Computed values

PBEsol gives a sheet of HfZrSe4 (+1% biaxial strain in its plane) a theoretical smallest direct gap of 0.479 eV.

PBE+D3(BJ) gives wurtzite ZnSe (P63mc) a theoretical smallest direct gap of 1.371 eV. In experiments on it, the band gap is 2.8 eV (wurtzite, 300 K, direct).

PW91 predicts that cubic zinc sulphide (uniaxial [111] strain of -1%) has a theoretical smallest direct gap of 2.132 eV. In the lab, unstrained ZnS (zincblende, F-43m) shows a band gap of 3.68 eV (300 K).

PBEsol gives Ge4SSeTe2 (Pmm2, no. 25) (remark: doubtful: the gap is so narrow that the bands may be crossed or inverted) a theoretical smallest direct gap of 0.133 eV.

PBE0@PBE predicts that NaTlSb2Se4 (C2/m) has a theoretical smallest direct gap of 1.571 eV.

HSE06@PBE gives barium chloride (P-62m, no. 189) a theoretical smallest direct gap of 5.890 eV.

HSE06@PBE gives Zn2As3I (C2/c, no. 15) (uniaxial [010] strain of +0.75%) a theoretical smallest direct gap of 1.886 eV.

HSEsol gives InGaAl3As5 (R3m) (+1.5% biaxial strain in the (0001) plane) a theoretical smallest direct gap of 0.939 eV.

HSE06@PBE gives trilithium phosphate (Pnma, no. 62) a theoretical smallest direct gap of 7.582 eV. As measured, it has a band gap of 8.0 eV (γ, single crystal).

LDA gives ZnAl2HfO6 (P-3m1) a theoretical smallest direct gap of 1.143 eV.

vdW-DF-cx gives 2H-SnS2 (P-3m1) (+1% biaxial strain in the (0001) plane, other dimensions held) a theoretical smallest direct gap of 1.096 eV. In the lab, unstrained SnS2 (CdI2 type (C6), P-3m1) shows a smallest direct gap of 2.88 eV (direct transition, optical absorption).

PBEsol gives TiO2-II (Pbcn) a theoretical smallest direct gap of 2.672 eV. Measurements on TiO2 (anatase, I41/amd) find a smallest direct gap of 3.98 eV (experiment quoted from earlier work).